First-principles data

| compound | symmetry | case | theory | remark | result | expt. |
|---|---|---|---|---|---|---|
| NiCuAl2 | #10 | under biaxial strain of -0.5% in the (001) plane | EAM (force field) | doubtful: it relaxed to a cell whose proportions differ from the given one's by over 8% | elastic strain energy 0.359 meV/atom; average in-plane stress (σ_xx + σ_yy)/2 (tensile > 0) -0.815 GPa | - |
| Sc2ZnSi | #123 | P = 6 GPa | DFT-PBEsol | - | V/N 16.5 Å^3/atom | - |
| AgNbO3 | Pm-3m | - | DFT-PBEsol | - | theoretical minimum direct band gap 1.560 eV | AgNbO3 (Pbcm): optical gap 2.8 eV (roughly, at an unstated temperature, by optical absorption, on a polycrystal) |
| Cu3SbSe4 | #121 | under biaxial strain of +3% in the (001) plane | DFT-r2SCAN | - | V/N 23.1 Å^3/atom | unstrained Cu3SbSe4 (I-42m): volume 22.59 Å³/atom (diffraction) |
| Nb3Sn | #221 | under biaxial strain of -0.5% in the (111) plane | DFT-r2SCAN | doubtful | mean magnitude of the group velocity on the Fermi surface 3.062 10⁵ m/s | - |
| ordered Si1.5Sn0.5C | #156 | P = 4 GPa | rev-vdW-DF2 | - | unit-cell parameter a 3.056 Å; c-axis lattice parameter 10.49 Å; density 4.444 g/cm3; mean nearest-neighbour distance 2.021 Å; minimum first-shell coordination distance d_min of C 1.855 Å; maximum first-shell C–neighbour separation r_max 1.912 Å | - |
| Pt2Si | #189 | - | DFT-r2SCAN | - | density of states within about 0.2 eV of the Fermi energy 0.194 states/eV per atom | - |
| rhombohedral perovskite KNbO3 | - | - | DFT-PBEsol | - | lowest Γ-point phonon frequency excluding acoustic modes (imaginary reported as negative) 179.3 cm-1 | - |
| ordered HfGe0.5Si0.5Te | #115 | +3% biaxial strain in (001), no Poisson relaxation | PET-MAD-S 1.6 (machine-learned potential) | doubtful: it relaxed to a cell whose proportions differ from the given one's by over 8% | elastic strain energy 24.31 meV/atom; average in-plane stress (σ_xx + σ_yy)/2 (tensile > 0) 5.312 GPa | - |
| NiAsSe | P213 | at 16 GPa | rSCAN | - | density of states within about 0.4 eV of the Fermi energy 0.426 states/eV per atom | - |
| Sr2ZnN2 | #139 | under biaxial strain of +1% in the (001) plane | PET-MAD-S 1.6 (machine-learned potential) | - | lowest Γ-point phonon frequency excluding acoustic modes (imaginary reported as negative) 120.6 cm-1 | - |
| Ga5AlAs6 | #156 | [1-100] axis strained by +1.6%, remaining dimensions unchanged | HSE06@PBE | - | theoretical bandgap 0.79 eV | - |
| Li3SbS4 | I-43m | - | DFT-HSE06 | - | theoretical bandgap 2.99 eV | - |
| ScTaC2 | P63/mmc | - | PET-MAD-S 1.6 (machine-learned potential) | - | V/N 11.8 Å^3/atom | - |
| Fe3CoPt3Ni5 | #25 | under biaxial strain of +2% in the (001) plane | EAM (force field) | - | V/N 11.7 Å^3/atom | - |
| Li4NCl | R-3m | - | DFT-PBEsol | - | unit-cell parameter a 3.612 Å; c-axis lattice parameter 19.63 Å; density 1.734 g/cm3; mean nearest-neighbour distance 2.067 Å | a = 3.661, c = 19.743 Å (powder X-ray diffraction) |
| CaMnCO5 | #8 | - | PBE+U | - | unit-cell parameter a 5.542 Å; b-axis length 13.22 Å; c-axis lattice parameter 6.027 Å; β (conventional cell) 99.20 ° | - |
| monoclinic HfO2 | P21/c | +2% biaxial strain in the (001) plane | DFT-PBEsol | - | theoretical minimum direct band gap 4.027 eV | unstrained HfO2 (monoclinic, P21/c): smallest direct gap 5.61 eV (powder, 300 K, diffuse reflectance) |
| ordered TaZr0.5Ti0.5O4 | #25 | - | DFT-PBEsol | - | largest on-site spin moment 0.631 μB | - |
| GaP | - | lattice fixed to that of InP | DFT-PBE | without LO-TO splitting | maximum zone-center phonon frequency (no LO-TO splitting) 250 cm-1 | unstrained GaP (zinc blende, F-43m): highest zone-centre phonon 367 cm⁻¹ (Raman spectroscopy) |
| GeCSi6 | #6 | - | DFT-PBE | - | density of states within about 0.2 eV of the Fermi energy 0.082 states/eV per atom | - |
| Cd2PI | #160 | under biaxial strain of +0.75% in the (0001) plane | PBE+D3(BJ) | - | lowest Γ-point phonon frequency excluding acoustic modes (imaginary reported as negative) 36.71 cm-1 | - |
| BeCdZnSe3 | #156 | - | MACE-MPA-0 (machine-learned potential) | - | enthalpy of formation -0.63 eV/atom | - |
| Pb3SSe2 | #12 | under biaxial strain of +3.6% in the (001) plane | DFT-PBEsol | doubtful: it relaxed to a cell whose proportions differ from the given one's by over 8% | elastic strain energy 16.28 meV/atom; average in-plane stress (σ_xx + σ_yy)/2 (tensile > 0) 2.530 GPa | - |
| PbCdS2 | #160 | - | DFT (LDA) | - | V/N 28.2 Å^3/atom | - |
| TiN | - | - | PET-MAD-S 1.6 (machine-learned potential) | - | V/N 9.5 Å^3/atom | volume 9.51 Å³/atom (diffraction) |
| W2Mo | #69 | +1.5% strain applied along the [010] axis | PET-MAD-S 1.6 (machine-learned potential) | - | V/N 16.0 Å^3/atom | - |
| YScAlN3 | P3m1 | - | DFT (LDA) | - | enthalpy of formation -1.86 eV/atom | - |
| YGaAlN3 | #8 | +3% strain applied along the [100] axis | DFT-PBEsol | doubtful | m_h* (harmonic average over directions) 1.327 m₀ | - |
| ordered Cd0.25Zn0.75Se0.5Te0.5 | #6 | P = 1 GPa | DFT-r2SCAN | - | conduction-band effective mass 0.11 m₀ | - |
| Ga2Al4N3Sb3 | #156 | P = 0.5 GPa | rVV10 | - | density of states within about 0.4 eV of the Fermi energy 0.309 states/eV per atom | - |
| ordered Ge0.75Si1.25C | #156 | - | DFT (LDA) | - | V/N 14.0 Å^3/atom | - |